Computed values

ordered WGe$_{0.8}$Si$_{1.2}$ in #8, +2% biaxial (001) strain at constant perpendicular cell length by MACE-MPA-0 (machine-learned potential) -> strain energy per atom 19.92 meV/atom, mean biaxial stress (tension positive) 10.55 GPa
PbGeC$_2$ in #115 by PBE -> wavenumber of the lowest-lying optical phonon at the Brillouin zone centre (negative if imaginary) 128.2 cm-1
2H-SiC in P63mc, +1.5% biaxial strain in the (0001) plane by PBE+D3(BJ) -> wavenumber of the lowest-lying optical phonon at the Brillouin zone centre (negative if imaginary) 262.2 cm-1
Hf$_5$Nb$_3$ in #6 by WC -> DOS within ~0.2 eV of E$_F$ 1.131 states/eV per atom
SbAs (antimony arsenide) in #160 by PBEsol -> theoretical band gap 0.00 eV; vs lab value: band gap = 0 eV (metallic, no gap)
RuCoNi$_2$Ge$_4$ in #6, +3% biaxial (001) strain at constant perpendicular cell length by PBE -> DOS within ~0.4 eV of E$_F$ 0.488 states/eV per atom
ordered W$_{0.5}$Mo$_{0.5}$S$_{1.5}$Se$_{0.5}$ in #156, +2.4% (0001) biaxial strain by r2SCAN+D3(BJ) -> theoretical lowest direct bandgap 1.375 eV
InCu in #221 by PBE -> V/N 18.0 Å^3/atom